CuPtSrGe2 (I-4m2) | MACE-MPA-0 (machine-learned potential) | elastic stiffness c44: 17.91 GPa | isotropic Poisson ratio (VRH): 0.356 | longitudinal wave speed cL in a polycrystal: 3.516 km/s | transverse acoustic velocity vT in polycrystalline form: 1.660 km/s | θD from elastic constants: 206.0 K
PbCrF6 (I4/mmm), on the lattice of PbMoF6 | PBEsol | magnetic moment: 0.25 μB/atom
Ti3PtSi4 (Pm), +0.75% uniaxial strain along [001] | r2SCAN | volume per atom: 14.8 Å³ per atom
PdSe2 (Fd-3m) | HSE06+D3(BJ) | volume per atom: 21.6 Å³ per atom [lab value: PdSe2 (Pbca): volume = 21.20 Å³/atom (diffraction)]